r²SCAN predicts that Ga2S2Te [I4_1md, #109] has a lattice parameter along the a axis of 7.139 Å, a unit-cell edge length c of 10.23 Å, a volumetric mass density of 4.220 g cm⁻³, a mean distance to the closest neighbouring atom of 2.350 Å and an average distance from Ga to its 4 nearest neighbors of 2.389 Å. HSE06 gives Cs2NiF5 [P4/mmm, #123] (-1.2% uniaxial strain along [001]) a lattice parameter along the a axis of 6.476 Å, a unit-cell edge length c of 4.077 Å, a volumetric mass density of 4.074 g cm⁻³, a mean distance to the closest neighbouring atom of 2.161 Å, a d_min(Cs–first shell) of 3.103 Å and a maximum first-shell Cs–neighbour separation r_max of 3.238 Å. PBEsol gives Mn2Ge [P6_3/mmc, #194] a lattice parameter along the a axis of 4.110 Å, a unit-cell edge length c of 4.976 Å, a volumetric mass density of 8.327 g cm⁻³ and a mean distance to the closest neighbouring atom of 2.411 Å. HSE06 gives In5P2As3 [Cm] (at 1.5 GPa) a lattice parameter along the a axis of 14.02 Å, a unit-cell parameter b of 4.230 Å, a unit-cell edge length c of 10.35 Å, a volumetric mass density of 5.351 g cm⁻³, a mean distance to the closest neighbouring atom of 2.564 Å and a d_min(In–first shell) of 2.541 Å. r²SCAN gives ordered Ga0.6Al0.4P0.4As0.6 [R3m, #160] a lattice parameter along the a axis of 3.951 Å, a unit-cell edge length c of 48.40 Å, a volumetric mass density of 4.185 g cm⁻³ and a mean distance to the closest neighbouring atom of 2.402 Å. r²SCAN predicts that Al5As3Se3 [Pmm2, #25] has a lattice parameter along the a axis of 3.952 Å, a unit-cell parameter b of 11.84 Å, a unit-cell edge length c of 5.661 Å, a volumetric mass density of 3.738 g cm⁻³ and a mean distance to the closest neighbouring atom of 2.402 Å. r²SCAN gives orthorhombic BaSi2 (+1.5% uniaxial strain along [001]) a lattice parameter along the a axis of 8.996 Å, a unit-cell parameter b of 6.734 Å, a unit-cell edge length c of 11.77 Å, a volumetric mass density of 3.604 g cm⁻³, a mean distance to the closest neighbouring atom of 2.734 Å and a d_min(Si–first shell) of 2.388 Å. When BaSi2 (Pnma) is measured, a = 8.92, b = 6.75, c = 11.57 Å (diffraction, on the paper's own axes). When unstrained BaSi2 (orthorhombic BaSi2 type, Pnma) is measured, the density is 3.54 g/cm³. r²SCAN predicts that W2Ru3Ir3 [Amm2, #38] has a lattice parameter along the a axis of 4.367 Å, a unit-cell parameter b of 5.481 Å, a unit-cell edge length c of 9.502 Å, a volumetric mass density of 18.22 g cm⁻³ and a mean distance to the closest neighbouring atom of 2.691 Å.